- orthorhombic MoVTi2N2 (Imm2), +2% strain applied along the [010] axis: DFT-PBEsol mean atomic volume 11.8 Å^3/atom
- Na2TaNbO6 (R3): SevenNet-l3i5 (machine-learned potential) mean atomic volume 12.4 Å^3/atom
- Li4TaBiNb2O12 (R3), +1.5% uniaxial strain along [0001]: r2SCAN+D3(BJ) mean atomic volume 10.7 Å^3/atom
- cubic W3Ti5 (Im-3m): AM05 average DOS within approximately ±0.2 eV of the Fermi level 1.678 states/eV per atom
- MgCu2S2Se (P3m1), at 2 GPa: DFT-PBE total DOS at the Fermi energy 0.746 states/eV per atom
- tetragonal AlIn7P8 (P-42m): PBE+D3(BJ) formation enthalpy -0.24 eV per atom
- NbSSe, sheet: MACE-MPA-0 (machine-learned potential) lowest Γ-point phonon frequency excluding acoustic modes (imaginary reported as negative) 136.6 1/cm
- rhombohedral ZrMgN2 (R-3m): MACE-MPA-0 (machine-learned potential) mean atomic volume 11.7 Å^3/atom
- monoclinic Zn6S5Te (Cm), +1% strain applied along the [100] axis: PET-OMAD-S (machine-learned potential) mean atomic volume 20.6 Å^3/atom
- trigonal Ni2SSe (P3m1): revTPSS mean atomic volume 16.9 Å^3/atom
- NbW2MoTe8 (P3m1), at 4 GPa: rev-vdW-DF2 unit-cell parameter a 3.506 Å, length of lattice vector c 26.77 Å, density ρ 9.191 g cm⁻³, average nearest-neighbor distance 2.730 Å, Te-site bond length averaged over the 3 nearest neighbours 2.730 Å
- orthorhombic MoWTi2Si4 (Pmm2): DFT-PBEsol average DOS within approximately ±0.2 eV of the Fermi level 0.424 states/eV per atom
- hexagonal MoW3Se8 (P-6m2): GFN1-xTB (tight binding) reciprocal of the direction-averaged inverse hole effective mass 0.797 m0
- orthorhombic ZnMgO2 (Ima2): PBE0@PBE theoretical bandgap energy 4.33 eV; vs measured: Mg0.5Zn0.5O (alloy): band gap 4.5 eV (film)
- tetragonal BiBa4Sb (I4mm), ε_biax = -3% in the (001) plane: AM05 mean atomic volume 40.5 Å^3/atom
- HgPb2Sn (Cm): DFT-PBE total DOS at the Fermi energy 0.495 states/eV per atom, ⟨v_F⟩ 10.38 10⁵ m/s
- rhombohedral InTlGeCl3I3 (R3m): DFT (LDA) theoretical bandgap energy 0.00 eV
- AgCu2Pt (F-43m), at 6 GPa: PET-OMat-S (machine-learned potential) mean atomic volume 14.0 Å^3/atom
- cubic InAg2Mg (Fm-3m): DFT-r2SCAN mean atomic volume 18.7 Å^3/atom
- tetragonal Ge5SiN8 (I-4), ε_biax = -4.5% in the (100) plane: DFT-PBEsol mean atomic volume 10.6 Å^3/atom
- monoclinic TiZrO4 (P21/m), under 9 GPa pressure: GLLB-SC effective mass of electrons 2.51 m0
- cubic NbVK2O6 (Fm-3m): DFT-PBEsol (remark: doubtful) effective mass of electrons 0.37 m0
- cubic CdKF3: DFT-r2SCAN mean atomic volume 17.0 Å^3/atom; vs measured: CdKF3 (Pnma): volume 16.13 Å³/atom (diffraction)
- TaNbC2 (P4/mmm), +2% biaxial strain in the (110) plane: PET-OMat-S (machine-learned potential) mean atomic volume 11.7 Å^3/atom